Mg2SiO4 (Fd-3m) / r²SCAN / volume per atom: 9.3 Å^3/atom; vs observed: volume = 9.36 Å³/atom (diffraction)
tetragonal HfSn2O4 (P4_2/mbc) / r²SCAN / crystal density: 6.62 g/cm3 / ΔE vs. competing phases: 79 meV/atom / atomization energy per atom: 5.82 eV per atom
orthorhombic TaGa2 (Cmcm), (021) slab / r²SCAN / surface formation energy: 1.82 J/m2
monoclinic Sb2AsS2 (C2/m) / r²SCAN+D3 / interlayer slip barrier per unit area: 6.74 meV Å⁻² / energy barrier for interlayer sliding at the more resistant gap if two exist: 6.74 meV Å⁻²
(NH4)3KSn4F12 (P1), (110) surface / r²SCAN / surface formation energy: 0.19 J/m2
rhombohedral CsNdS2 (R-3m) / DD-RSH-CAM (remark: 4f levels left out) / offset of the lowest direct gap above the band gap calculated with DD-RSH-CAM: 0.43 eV
trigonal KCuMgTe2 (P3m1), interstitial hydrogen (H_{i}) / the study of a defect (r²SCAN, against HSE06's band edges) / formation energy of the defect with the Fermi level at mid-gap, under growth conditions that favour it: 0.99 eV
Hf2Ni2SnGe (P-4m2) / r²SCAN+rVV10 / bulk modulus K: 150 GPa